Benchmark for C18H8F16I2N4 (P-1)

Volume. Calculations give 11.75 Å³/atom with r2SCAN+rVV10. Measurements give 12.54 Å³/atom (153 K, diffraction).